DFT results

According to GGA-PBEsol, GeSiCSn in P3m1, #156 has a cell volume per atom of 18.3 Å³/atom. In the lab, Pt3Mn (Pm-3m) shows an ordered moment of 3.6 μB (for Mn, 77 K, neutron diffraction with magnetization). At the r²SCAN level, L12 Pt3Mn shows an electronic DOS in a window of about ±0.2 eV centered on the Fermi energy of 0.681 states/eV per atom, a mean Fermi velocity ⟨v_F⟩ of 4.703 10⁵ m/s, a near-E_F spin polarization of 16.03 % and a highest spin moment of any atom of 4.056 μ_B. According to PET-OMAD-S (machine-learned potential), InGa3B2N6 in P3m1, #156 (remark: without LO-TO splitting) has a highest optical phonon frequency at Γ of 1194 1/cm. At the DFT-LDA level, Au2GaBSi2 in P-6m2, #187 (fixed Cu2GaBSi2 cell) shows an electronic DOS in a window of about ±0.2 eV centered on the Fermi energy of 0.252 states/eV per atom. At the rSCAN level, Ti4CN in I-4m2, #119 shows a calculated band-gap energy of 0.00 eV. At the SevenNet-0 (machine-learned potential) level, SrZnSn2O6 in P4/mmm shows a cell volume per atom of 13.5 Å³/atom. According to GGA-PBEsol, CoAgSi2 in Pmc21, #26 (biaxial ε_∥ = -3%, (100) plane) has an electronic DOS in a window of about ±0.2 eV centered on the Fermi energy of 0.348 states/eV per atom and an E_strain of 10.94 meV/atom. According to BLYP, Li2TaNbO6 in I4mm, #107 (+1.5% biaxial (001) strain at constant perpendicular cell length) has an E_strain of 5.161 meV/atom and a half-trace of the in-plane stress tensor (compression negative) of 4.696 GPa. At the PBE+D4 level, YbC6 in P63/mmc, #194 (biaxial ε_∥ = -2.25%, (0001) plane) shows an electronic DOS in a window of about ±0.4 eV centered on the Fermi energy of 0.196 states/eV per atom, an E_strain of 28.94 meV/atom and a half-trace of the in-plane stress tensor (compression negative) of -21.00 GPa. According to DFT-LDA, WMo3SeTe7 in Pm has an electronic DOS in a window of about ±0.4 eV centered on the Fermi energy of 0.336 states/eV per atom. At the GGA-PBE level, a two-dimensional crystal of HgSbSeS2 shows a CBM depth below vacuum of 4.75 eV. According to PET-OMat-S (machine-learned potential), SbGa2PAs2 in Imm2, #44 has a cell volume per atom of 26.3 Å³/atom. At the GGA-PBEsol level, K3TaNb2O9 in Cmmm, #65 (biaxial ε_∥ = +1.6%, (001) plane) shows an a-axis lattice constant of 5.729 Å, a lattice parameter b of 17.19 Å, a lattice parameter c of 3.965 Å, a density of 5.341 g/cm³, a mean nearest-neighbor separation of 2.170 Å and a minimum distance from Nb to its nearest neighbors of 1.983 Å. At the GGA-PBE level, CsO3Cl in R3m, #160 (biaxial ε_∥ = -0.75%, (11-20) plane) shows an ε_s of 6.3. According to r²SCAN, ordered Sn0.5Si0.5O2 in P2, #3 (-1.5% uniaxial strain parallel to [100]) has an electron band mass of 0.49 mₑ. At the GGA-PBE level, Ta2Nb2CuAgAl10 in I4/mmm, #139 (biaxial ε_∥ = +2%, (001) plane) shows a cell volume per atom of 16.7 Å³/atom. According to PET-OMAD-S (machine-learned potential), Ga2AlAs3 in P3m1, #156 (biaxial ε_∥ = -0.8%, (10-10) plane) has a lowest optical phonon frequency at Γ (imaginary shown as negative) of 51.35 1/cm. At the GLLB-SC level, GaAlPAs in P3m1, #156 (+1% biaxial (0001) strain at constant perpendicular cell length) shows a hole eff. mass (directional harmonic avg.) of 0.244 mₑ. Measurements on unstrained ZnTe (F-43m) find a volume of 28.08 Å³/atom (diffraction). According to RPBE, zinc telluride (-0.8% uniaxial strain parallel to [001]) has a cell volume per atom of 30.5 Å³/atom. When unstrained Sb (R-3m) is measured, the volume is 29.99 Å³/atom (78 K, diffraction). At the PET-OMAD-S (machine-learned potential) level, rhombohedral antimony (biaxial ε_∥ = -0.5%, (0001) plane) shows a cell volume per atom of 29.6 Å³/atom. When unstrained LiIO3 (P63) is measured, a = 5.478, c = 5.17 Å (diffraction). When unstrained LiIO3 (α, hexagonal, P63) is measured, the density is 4.5 g/cm³ (293 K). At the GGA-PBEsol level, α-lithium iodate (+1% uniaxial strain parallel to [0001]) shows an a-axis lattice constant of 5.399 Å, a lattice parameter c of 5.113 Å, a density of 4.678 g/cm³, a mean nearest-neighbor separation of 1.881 Å, a minimum distance from I to its nearest neighbors of 1.833 Å and a maximum first-shell I–neighbour separation r_max of 1.833 Å. Measurements on InN (P63mc) find a Debye temperature of 660 K (298 K). According to DFT-LDA, cubic indium nitride has an aggregate shear-wave velocity V_S of 2.759 km/s and a Debye temperature (elastic) of 370.0 K. According to r2SCAN+rVV10, Hf2WVO8 in Cmmm, #65 has a ΔH_f of -3.08 eV/atom. According to r²SCAN, Ti3C2Ge in P63/mmc, #194 (biaxial ε_∥ = +1.5%, (0001) plane) has a cell volume per atom of 12.5 Å³/atom. At the GGA-PBE level, InAlPBi in R3m (remark: doubtful: it includes the strain energy of another functional's geometry) shows a ΔH_f of -0.12 eV/atom. Experimentally, LaFeO3 (Pnma) has an ordered moment of 4.65 μB (for Fe, 43 K, neutron powder diffraction). According to r²SCAN, lanthanum ferrite in Pm-3m, #221 has an electronic DOS in a window of about ±0.2 eV centered on the Fermi energy of 0.320 states/eV per atom, a near-E_F spin polarization of -42.02 % and a highest spin moment of any atom of 3.382 μ_B. According to GGA-PBEsol, ordered Na0.75Li0.25Cl in P-43m, #215 has an ε_s of 4.0. At the DFT-LDA level, TiSn2S6 in P-3m1 shows a hole eff. mass (directional harmonic avg.) of 0.892 mₑ. At the GGA-PBE level, HfTi2O6 in C222, #21 (at 2 gigapascals) shows a maximum first-shell Ti–neighbour separation r_max of 1.811 Å and a (V − V_0)/V_0 of -2.593 %. According to r²SCAN, TiNb2Mo5 in Cm, #8 (-2.4% biaxial (001) strain at constant perpendicular cell length) has a mean nearest-neighbor separation of 2.692 Å, a minimum distance from Nb to its nearest neighbors of 2.679 Å and a maximum first-shell Nb–neighbour separation r_max of 3.243 Å. At the PBE+D3(BJ) level, W3VS8 in Pmm2, #25 (uniaxially strained by +1.6% along [100], zero transverse strain) shows an electronic DOS in a window of about ±0.4 eV centered on the Fermi energy of 0.235 states/eV per atom, an E_strain of 2.973 meV/atom and a uniaxial stress (tension positive) of 3.598 GPa. According to PBE+U, K2CaNiF6 in P4/mmm, #123 has an a-axis lattice constant of 4.306 Å and a lattice parameter c of 8.466 Å.